{"formula": "HfZrBa2O6", "sg": "Fm-3m, no. 225", "xc": "MS2", "me* [m_0]": 0.49}
{"formula": "β-Si3N4", "xc": "DFT-PBEsol", "me* [m_0]": 0.49, "lab value": "Si3N4 (amorphous): electron mass 0.5 m_e (film, approximate value)"}
{"formula": "Y3Si6N11", "sg": "P4bm, no. 100", "case": "ε_[001] = -1%, uniaxial", "xc": "DFT-PBE", "me* [m_0]": 1.89}
{"formula": "Ge3SiO8", "sg": "C2, no. 5", "case": "ε_[100] = +2%, uniaxial", "xc": "DFT-PBE", "me* [m_0]": 0.53}
{"formula": "Mo2WO6", "sg": "P3m1, no. 156", "xc": "DFT-PBE", "me* [m_0]": 0.63}
{"formula": "GaN", "sg": "P6_3/mmc, no. 194", "xc": "WC", "me* [m_0]": 0.20, "lab value": "GaN (wurtzite, P63mc): electron mass 0.2 m_e (at band edge)"}
{"formula": "2H-SiC", "sg": "P63mc", "case": "+1.2% biaxial strain in the (10-10) plane", "xc": "GFN1-xTB (tight binding)", "me* [m_0]": 0.56, "lab value": "unstrained SiC (alpha, wurtzite, P63mc): electron mass 0.6 m_e (300 K)"}
{"formula": "Al2AsSb", "sg": "P3m1", "xc": "WC", "me* [m_0]": 0.10}
{"formula": "2H-GaCuO2", "sg": "P6_3/mmc, no. 194", "case": "(0001)-plane biaxial strain: +1%", "xc": "DFT-PBEsol", "me* [m_0]": 0.47}
{"formula": "sinoite (Si2N2O)", "case": "biaxially strained by +3% in the (100) plane, cell otherwise fixed", "xc": "PBE+D3", "me* [m_0]": 0.44}
{"formula": "SnSi2O6", "sg": "C2, no. 5", "case": "uniaxial ε_[001] = +2%, ε⊥ = 0", "xc": "DFT-PBEsol", "me* [m_0]": 0.58}
{"formula": "AlSc3Y2N6", "sg": "Cm, no. 8", "xc": "WC", "remark": "doubtful: the gap is so narrow that the bands may be inverted", "me* [m_0]": 0.19}
{"formula": "Na2TiWO6", "sg": "R3", "xc": "DFT-PBE", "me* [m_0]": 0.91}
{"formula": "baddeleyite-type TiO2", "xc": "DFT-PBEsol", "me* [m_0]": 1.83, "lab value": "TiO2 (anatase, I41/amd): electron mass 1 m_e (single crystal)"}
{"formula": "W3MoS8", "sg": "Imm2", "xc": "GFN1-xTB (tight binding)", "me* [m_0]": 0.83}
{"formula": "SrTiO3", "sg": "P4mm", "xc": "rev-vdW-DF2", "me* [m_0]": 0.58, "lab value": "SrTiO3 (Pm-3m): electron mass 1.8 mₑ (roughly, a density-of-states mass, at light doping, below 9 K, from the electronic specific heat, on Nb-doped single crystals)"}
{"formula": "KTlBr2", "sg": "P-3m1", "xc": "DFT-PBE", "me* [m_0]": 0.41}
{"formula": "ZnMgSiO4", "sg": "C2/m, no. 12", "xc": "DFT-PBE", "me* [m_0]": 0.36}
{"formula": "Ga3InTeSe3", "sg": "P3m1, no. 156", "case": "(0001)-plane biaxial strain: -1.6%", "xc": "PBE+D3(BJ)", "me* [m_0]": 0.10}
{"formula": "GeSi4C5", "sg": "I-4m2, no. 119", "case": "ε_[110] = +1.2%, uniaxial", "xc": "GFN1-xTB (tight binding)", "me* [m_0]": 0.42}
{"formula": "ZnSnO2", "sg": "P21/m", "xc": "rev-vdW-DF2", "me* [m_0]": 0.43}
{"formula": "PdK2C2", "sg": "P-3m1, no. 164", "case": "(10-10)-plane biaxial strain: -2.25%", "xc": "DFT-PBEsol", "remark": "doubtful", "me* [m_0]": 0.34}
{"formula": "berlinite (AlPO4)", "sg": "P3121", "case": "+1.5% uniaxial strain along [11-20]", "xc": "DFT-PBEsol", "me* [m_0]": 0.51}
{"formula": "Sc3InO6", "sg": "Cm, no. 8", "xc": "DFT-PBEsol", "me* [m_0]": 0.59}
{"formula": "K2InBO4", "sg": "F-43m", "xc": "MS2", "me* [m_0]": 0.40}
{"formula": "HfSiC2", "sg": "R3m, no. 160", "xc": "DFT-PBEsol", "remark": "doubtful", "me* [m_0]": 0.46}
{"formula": "Al7GaP8", "sg": "Pm, no. 6", "case": "ε_[010] = -2%, uniaxial", "xc": "LAK", "me* [m_0]": 0.35}
{"formula": "Sr2ScNbO6", "sg": "P4/mmm", "xc": "DFT-PBEsol", "me* [m_0]": 0.63}
{"formula": "InScY2N4", "sg": "R3m, no. 160", "case": "(0001)-plane biaxial strain: -2.4%", "xc": "DFT-PBE", "me* [m_0]": 0.36}
{"formula": "ZrHf3O8", "sg": "I-42m, no. 121", "case": "ε_[001] = -3%, uniaxial", "xc": "mBJ", "me* [m_0]": 1.21}
{"formula": "Bi2ScYO6", "sg": "R3, no. 146", "xc": "DFT (LDA)", "me* [m_0]": 0.96}
{"formula": "SnGeO4", "sg": "Pnc2", "case": "+1.5% biaxial strain in the (001) plane", "xc": "revTPSS", "me* [m_0]": 0.17}